Simulation summary

Formula  Space group  Case  Method  Remark  Estimated Stokes shift for trivalent cerium [eV]  Estimated bandwidth of each component of the Ce³⁺ emission doublet at room temperature [meV]
monoclinic LuP3O9  Cc  -  an estimate of Ce³⁺'s light (r2SCAN+U ΔSCF and a learned potential's force constants)  -  0.17  171
monoclinic BaTe4O9  C2/c  -  an estimate of Ce³⁺'s light (PBEsol ΔSCF and a learned potential's force constants)  -  0.70  346
BaSeO3  P21/m  -  an estimate of Ce³⁺'s light (PBEsol ΔSCF and a learned potential's force constants)  -  0.40  254
orthorhombic Al3MgLaO7  Cmm2  -  an estimate of Ce³⁺'s light (r2SCAN+U ΔSCF and a learned potential's force constants)  -  0.36  246
orthorhombic GdSeO3Cl  Pnma  -  an estimate of Ce³⁺'s light (r2SCAN+U ΔSCF and a learned potential's force constants)  -  0.21  197
orthorhombic PbCa3Se4  Pmmm  -  an estimate of Ce³⁺'s light (r2SCAN+U ΔSCF and a learned potential's force constants)  -  0.14  147
tetragonal SnSrLi2S4  I-42m  -  an estimate of Ce³⁺'s light (r2SCAN+U ΔSCF and a learned potential's force constants)  -  0.10  122
brownmillerite Al2Ca2O5  -  -  an estimate of Ce³⁺'s light (PBEsol ΔSCF and a learned potential's force constants)  -  0.78  358
orthorhombic Gd3Si2O8Br  Ima2  -  an estimate of Ce³⁺'s light (r2SCAN+U ΔSCF and a learned potential's force constants)  -  0.38  262
Sr3Al2As4  C2/c  -  an estimate of Ce³⁺'s light (r2SCAN+U ΔSCF and a learned potential's force constants)  -  0.15  148
hexagonal Sr3BO3P  P63/mmc  -  an estimate of Ce³⁺'s light (r2SCAN+U ΔSCF and a learned potential's force constants)  -  0.11  132
SrSCl  Cmce  -  an estimate of Ce³⁺'s light (r2SCAN+U ΔSCF and a learned potential's force constants)  -  0.12  136
Ca2(O2)F2  C2/m  -  an estimate of Ce³⁺'s light (r2SCAN+U ΔSCF and a learned potential's force constants)  -  0.60  331
monoclinic Gd2Si2O7  P21/c  -  an estimate of Ce³⁺'s light (r2SCAN+U ΔSCF and a learned potential's force constants)  -  0.30  228
cubic Y2CaO4  Fd-3m  -  an estimate of Ce³⁺'s light (r2SCAN+U ΔSCF and a learned potential's force constants)  -  0.31  235
tetragonal ZnLa2BaO5  I4/mcm  -  an estimate of Ce³⁺'s light (PBEsol ΔSCF and a learned potential's force constants)  -  0.32  234
rhombohedral Sc4Ba3O9  R-3m  site: Ba2  an estimate of Ce³⁺'s light (PBEsol ΔSCF and a learned potential's force constants)  -  0.45  274
trigonal Gd2O2CN2  P-3m1  -  an estimate of Ce³⁺'s light (PBEsol ΔSCF and a learned potential's force constants)  -  0.22  192
SrCdGeS4  Ama2  -  an estimate of Ce³⁺'s light (r2SCAN+U ΔSCF and a learned potential's force constants)  -  0.18  166
LiSrGaN2  C2/m  -  an estimate of Ce³⁺'s light (r2SCAN+U ΔSCF and a learned potential's force constants)  -  0.20  185
orthorhombic BaSi2O2N2  Pbcn  -  an estimate of Ce³⁺'s light (r2SCAN+U ΔSCF and a learned potential's force constants)  -  0.16  163
langbeinite-type Zr2Ba2Si3O12  -  -  an estimate of Ce³⁺'s light (r2SCAN+U ΔSCF and a learned potential's force constants)  in a strongly distorted host  0.39  242
monoclinic GdO2H2Cl  P21/m  -  an estimate of Ce³⁺'s light (PBEsol ΔSCF and a learned potential's force constants)  -  0.68  330
monoclinic MoGdO4F  P21/c  -  an estimate of Ce³⁺'s light (PBEsol ΔSCF and a learned potential's force constants)  -  0.67  373
rhombohedral ZrSr7Si6O21  R-3  -  an estimate of Ce³⁺'s light (PBEsol ΔSCF and a learned potential's force constants)  -  0.44  261
trigonal ZrBaTeO6  P-31c  -  an estimate of Ce³⁺'s light (PBEsol ΔSCF and a learned potential's force constants)  -  0.42  286
LuO2H  R-3m  -  an estimate of Ce³⁺'s light (r2SCAN+U ΔSCF and a learned potential's force constants)  -  0.27  253
hexagonal Sr3SbBO3  P63/mmc  -  an estimate of Ce³⁺'s light (r2SCAN+U ΔSCF and a learned potential's force constants)  -  0.07  107
Ba4Zr3O10  I4/mmm  -  an estimate of Ce³⁺'s light (r2SCAN+U ΔSCF and a learned potential's force constants)  -  0.37  249
orthorhombic ZrLu2O5  Cmcm  -  an estimate of Ce³⁺'s light (r2SCAN+U ΔSCF and a learned potential's force constants)  -  0.36  260
monoclinic BaHCl3  P21/m  -  an estimate of Ce³⁺'s light (r2SCAN+U ΔSCF and a learned potential's force constants)  -  0.36  233
SrB2S4  R-3  -  an estimate of Ce³⁺'s light (r2SCAN+U ΔSCF and a learned potential's force constants)  -  0.24  192